DFT results

vdW-DF-C09 gives α-vanadium pentoxide a calculated min. direct gap of 1.899 eV. Experimentally, V2O5 (Pmmn) has a smallest direct gap of 2.3 eV (powder, diffuse reflectance).
v2-sregTM gives WTi3O8 (#71) a density of electronic states g(E) within roughly 0.4 eV on either side of the Fermi level of 0.462 states/eV per atom, a spin polarisation of the electronic states near the Fermi level of 36.97 % and a maximum atom-resolved spin moment of 0.762 μB.
HSE predicts that BeGa2Te4 (I-4) (+2% biaxial strain in the (001) plane) (remark: doubtful: the result may have an error that comes from the set-up or the analysis) has a hole eff. mass (directional harmonic avg.) of 0.334 m_0.
r²SCAN predicts that SrNiCoSn2 (P4/nmm) (+1% biaxial strain in the (001) plane, other dimensions held) has a density of electronic states g(E) within roughly 0.2 eV on either side of the Fermi level of 0.849 states/eV per atom, a strain-induced change in total energy of 1.978 meV per atom and an average in-plane stress (tensile positive) of 1.730 GPa.
PET-OMAD-S (machine-learned potential) predicts that AgBSi4N4 (P-43m) has a lowest optical phonon frequency at Γ (imaginary shown as negative) of 37.22 cm⁻¹.
SevenNet-0 (machine-learned potential) predicts that BaCo4O7 (P63/m) (remark: not the ground state) has a bulk modulus of 79 GPa.
r²SCAN predicts that MgCd3S4 (P-4m2) has a calculated bandgap energy of 2.0 eV.
r²SCAN gives Rb4O8ICl3 (Imm2) a calculated bandgap energy of 1.9 eV.
HSE predicts that W (Im-3m) has a density of electronic states g(E) within roughly 0.2 eV on either side of the Fermi level of 0.284 states/eV per atom and a mean carrier speed at the Fermi energy of 10.26 10⁵ m/s.
r²SCAN predicts that Mg2AsP7 (#1) (-1% axial strain in the [001] direction) has a volume per atom of 20 A^3/atom.
GGA-PBEsol predicts that HgCr2O4 (I41/amd) (-2% biaxial strain in the (100) plane) has a maximum atom-resolved spin moment of 2.307 μB, a strain-induced change in total energy of 6.234 meV per atom and an average in-plane stress (tensile positive) of -4.367 GPa. Experimentally, HgCr2O4 (Fd-3m) has an ordered moment of 1.74 μB (for Cr, assuming a single magnetic phase, at a low temperature, by neutron diffraction, on a polycrystal).
MACE-MPA-0 (machine-learned potential) gives NdCuIn3 (I4mm) a C44 of 33.24 GPa, an isotropic Poisson ratio (VRH) of 0.308, a speed of sound (longitudinal, polycrystalline) of 3.689 km s⁻¹, a vt (polycrystal) of 1.943 km s⁻¹ and an elastic-constant Debye temperature TD of 224.7 K.
mBEEF gives PtF3 (P321) a density of electronic states g(E) within roughly 0.4 eV on either side of the Fermi level of 0.348 states/eV per atom.
HSE06+D3 gives cinnabar (mercury sulfide) (#154) ((11-20) in-plane biaxial strain of +0.75%) a strain-induced change in total energy of 0.208 meV per atom and an average in-plane stress (tensile positive) of 0.249 GPa.
PET-MAD-S 1.6 (machine-learned potential) predicts that InAl5N6 (#156) has a volume per atom of 11 A^3/atom.
HSE gives Mg2LaSmCu4 (#187) a net magnetic moment μ of 0.8 μB/atom.
r²SCAN gives La2YBiO4Te2 (Amm2) a maximum distance from O to its first-shell neighbors of 2.386 Å.
PBEsol+D3(BJ) gives Cd2AlIn3Se8 (#166) a calculated bandgap energy of 0.3 eV.
DFT-LDA predicts that Ba2CaMgCd2Sb2As2 (#8) (remark: doubtful) has a CBM effective mass of 0.29 m_0.
GGA-PBEsol gives YPdP (#187) an elastic-constant Debye temperature TD of 346.7 K.
GGA-PBEsol gives Sr4ZnCdO6 (C2/m) (at 6 GPa) a volume per atom of 15 A^3/atom.
r²SCAN predicts that Si13C (#44) has a volume per atom of 18 A^3/atom.
r²SCAN gives BaY2N2 (#139) a crystallographic density Dx of 5.035 g/cm^3, a mean distance to the closest neighbouring atom of 2.570 Å, a lattice parameter along the a axis of 4.438 Å, a cell parameter along the c axis of 11.49 Å and a mean N-site bond distance (CN = 4) of 2.323 Å.
PET-MAD-S 1.6 (machine-learned potential) predicts that Ca2N2Cl (#15) has a bulk modulus of 50 GPa.